Compound  Space group  System  Method  Remark  E<sub>f</sub> [eV per atom]  measured
TiRuAl  Amm2  -  r2SCAN  -  -0.47  -
La<sub>2</sub>Y<sub>2</sub>PtCu<sub>3</sub>  Cm  -  r2SCAN  -  -0.48  -
Ni<sub>5</sub>AgP  P4/mmm  -  PET-OMat-S (machine-learned potential)  -  -0.12  -
Pt<sub>4</sub>S<sub>3</sub>Se<sub>3</sub>Te<sub>2</sub>  Cm  -  rev-vdW-DF2  -  -0.38  -
C2H6O6  P21/c  -  r2SCAN+D3(BJ)-ATM  -  -1.09  formation enthalpy -1426 kJ/mol (298 K, combustion calorimetry)
Sn<sub>3</sub>ZnN<sub>2</sub>  P6<sub>3</sub>/mmc  -  OFR2  doubtful: it includes the strain energy of another functional's geometry  0.33  -
BaAg<sub>2</sub>InSe<sub>4</sub>  I-42m  -  HSE06  -  -0.85  -
zinc-blende cobalt mononitride  -  -  WC  doubtful: it includes the strain energy of another functional's geometry  0.01  -
In3GaSe4  P3m1  -  r2SCAN+D3(BJ)  -  -0.65  -
Hf<sub>4</sub>NiAs  P4/mcc  -  LDA  doubtful: it includes the strain energy of another functional's geometry  -0.58  -
TaNbN2  Pmm2  Pmm2 order with 25% unlike pairs  r2SCAN  -  -1.38  -
Cu<sub>2</sub>Au<sub>3</sub>Sb  Cmmm  -  HSE06  -  0.01  -